First-principles data

compound  space group  case  lab value  method  remark  result
Hf2Sn2PI  P4mm  -  -  PET-OMat-S (machine-learned potential)  -  arithmetic mean of the Voigt and Reuss shear moduli 33.65 GPa; VRH-averaged elastic modulus E 89.43 GPa; elastic constant C11 121.6 GPa; elastic constant C12 80.11 GPa; elastic constant C13 51.54 GPa; elastic constant C33 177.1 GPa
LaCu2Sn2  P4/nmm  -  -  r2SCAN  doubtful: the k-mesh, or the interpolation on it, may be too coarse  density of states within about 0.2 eV of the Fermi energy 0.321 states/eV per atom
thallium hexachlorostannate  Fm-3m  +0.8% biaxial strain in the (110) plane  -  HSE06@PBE  -  calculated band gap 3.7 eV
CsCl-type MnZn  -  -1.2% biaxial strain in the (001) plane  -  PBE  -  net magnetization 0.0 μB per atom
Pb2CoSe2Te  P3m1  -  -  PBEsol  -  ρ 8.843 g/cm^3; mean distance to the closest neighbouring atom 2.712 angstrom; lattice parameter a 3.760 angstrom; unit cell dimension c 11.63 angstrom; ⟨dNN⟩ (Co site, 6-fold coordination) 2.480 angstrom
ScCu2InO4  C2/m  -  -  PBEsol  -  arithmetic mean of the Voigt and Reuss shear moduli 38.76 GPa; VRH-averaged elastic modulus E 106.4 GPa; polycrystalline Poisson's ratio ν (Hill average) 0.373; isotropic aggregate VP 5.881 km s⁻¹; polycrystalline transverse sound velocity 2.650 km s⁻¹
GeSi5N8  R-3m  -1% biaxial strain in the (0001) plane  -  PBEsol  -  mean atomic volume 8 Å³/atom
CrPt2CoO4  P-1  +1.6% biaxial strain in the (010) plane  -  PBEsol  -  net magnetization 0.0 μB per atom
germanium diiodide  -  atomically thin sheet, on the lattice of SnI2  -  PBE  -  calculated band gap 1.8 eV
B2 TiPt  Pm-3m  -  -  TPSS  -  density of states within about 0.2 eV of the Fermi energy 1.427 states/eV per atom; mean Fermi speed 3.899 10⁵ m/s
ZrNbMoN3  P2_1/m  +2% uniaxial strain along [001]  -  MACE-MPA-0 (machine-learned potential)  doubtful: it relaxed to a cell whose proportions differ from the given one's by over 8%  mean atomic volume 11 Å³/atom
SnGe5C2  P3m1  -  -  vdW-DF  -  mean atomic volume 21 Å³/atom
Ba2ZrTiO6  P4mm  +1.5% biaxial strain in the (110) plane  -  rigid-ion Morse (force field)  doubtful  strain energy Es 6.334 meV/atom; mean biaxial stress (tension positive) 4.761 GPa
Al3PN2  Cmc2_1  -  -  PBEsol  -  static dielectric constant 12
NbWMo2  Fm-3m  -  -  PBE  -  Debye temperature derived from elastic moduli 400.6 K
Bi2Sb2SeTe5  R3m  -  -  MACE-MPA-0+D3(BJ) (machine-learned potential)  -  mean atomic volume 32 Å³/atom
TiCoGe  P-62m  -  -  PBE  -  density of states within about 0.2 eV of the Fermi energy 0.751 states/eV per atom; spin polarization ratio near the Fermi energy 14.37 %; maximum spin magnetic moment on a single atom 0.251 μB
In3GaAsSb3  Cm  -0.75% uniaxial strain along [100]  -  PET-OMat-S (machine-learned potential)  -  mean atomic volume 33 Å³/atom
Be3ZnS2Se2  P3m1  -  -  MACE-MPA-0 (machine-learned potential)  -  elastic constant C44 36.18 GPa; polycrystalline Poisson's ratio ν (Hill average) 0.274; isotropic aggregate VP 6.085 km s⁻¹; polycrystalline transverse sound velocity 3.393 km s⁻¹; Debye temperature derived from elastic moduli 432.1 K
NbZrTi2Si8  Amm2  -  -  PBEsol  -  ΔEf -0.6 eV per atom
BaAg2SnS4  I222  -  volume 24.78 Å³/atom (diffraction)  PBEsol  -  mean atomic volume 24 Å³/atom
Cu2Mn2AsSb  P4mm  -  -  PBEsol  not the ground state  ΔEf 0.1 eV per atom
Fe6Co  C2/m  +1.6% biaxial strain in the (001) plane, other dimensions held  -  PBE  -  calculated band gap 0.0 eV
RuFeS4  P2/m  -  -  PBEsol  doubtful  electron band mass 1.73 m_e